Calculated properties

formula & space group & case & measured & theory & remark & calculated direct band gap [eV] \\
\hline
Cu$_2$CdSiSe$_3$Te & Cm, No. 8 & - & - & SOGGA & - & 0.350 \\
VFe$_4$AlSi$_2$ & R$\bar{3}$m, No. 166 & - & - & DFT-PBEsol & - & 0.310 \\
Sr5Se4Te & I4/m & (100) surface, 19.9 Å film & - & hybrid DFT (HSE06) & - & 2.945 \\
MoO2Cl2 & Cc & - & - & r2SCAN+rVV10 & - & 2.419 \\
Pb$_2$Sn$_2$SeTe$_3$ & C2/m, No. 12 & - & - & HISS & - & 0.662 \\
Li$_2$TiN$_2$ (11$\bar{2}$0) & P$\bar{3}$m1, No. 164 & 6.1 Å slab & - & HSE12s & - & 2.806 \\
KAuBr$_3$ & - & (100)-oriented film, roughly 11 angstroms thick, using the ordered phase's crystallographic axes, outermost bromine atoms replaced by iodine & - & HISS & - & 1.167 \\
RhAsTe & - & (001)-oriented film, around 12 angstroms thick, outermost arsenic swapped out for bismuth & - & HISS & - & 0.736 \\
tetragonal sodium tetrahydroaluminate & - & - & - & hybrid DFT (HSE06) & - & 5.962 \\
Mg$_5$STe$_4$ (100) & I$\bar{4}$m2, No. 119 & 6.7 Å slab & - & hybrid DFT (HSE06) & doubtful: the cells may differ in a second way, such as a distortion that only some of them made, so their differences needn't come from the stated change & 2.938 \\
Cd$_4$ZnSe$_2$Te$_3$ (010) & Imm2, No. 44 & 8.8 Å slab & - & sX-LDA & - & 1.780 \\
Zr$_2$TiS$_3$Se$_3$ & Cm, No. 8 & - & - & HSEsol & - & 1.005 \\
Rb$_2$TiCl$_4$Br$_2$ (100) & I4/mmm, No. 139 & 3.6 Å slab & - & HISS & - & 3.856 \\
Ba$_3$Lu$_2$O$_6$ & I4/mmm, No. 139 & - & - & HISS+SOC & - & 4.510 \\
barium calcium tungsten oxide (010) & C2/m, No. 12 & 11.8 Å slab & bulk Ba2CaWO6 (I4/m): band gap = 3.6 eV (powder, diffuse reflectance) & SG4 & - & 2.874 \\
Cs$_2$NaScH$_6$ & Fm$\bar{3}$m, No. 225 & - & - & hybrid DFT (HSE06) & - & 4.231 \\
MgHg$_2$SSe$_2$ (010) & Cmc2$_1$, No. 36 & 10.9 Å slab & - & optB86b-vdW & - & 0.994 \\
MgS$_2$ (11$\bar{2}$0) & R$\bar{3}$m, No. 166 & 9.8 Å slab & - & WC & - & 1.219 \\
RbAgH2Br4 & I222 & - & - & hybrid DFT (HSE06) & - & 4.369 \\
MgCd$_3$STe$_3$ (11$\bar{2}$0) & R3m, No. 160 & 11.2 Å slab & - & HISS & - & 2.576 \\
GaAl2B2N5 & Imm2 & (010) surface, 14.3 Å film & - & sX-LDA & - & 2.792 \\
AuAsO$_4$ (100) & I$\bar{4}$, No. 82 & 12.1 Å slab & - & hybrid DFT (HSE06) & - & 3.416 \\
Zn$_2$SeTe & Cm, No. 8 & - & ZnSe0.5Te0.5 (alloy, F-43m): band gap = 2.12 eV & SG4 & - & 0.908 \\
RbLiSnCl$_6$ & P312, No. 149 & - & - & DFT-PBEsol & - & 3.035 \\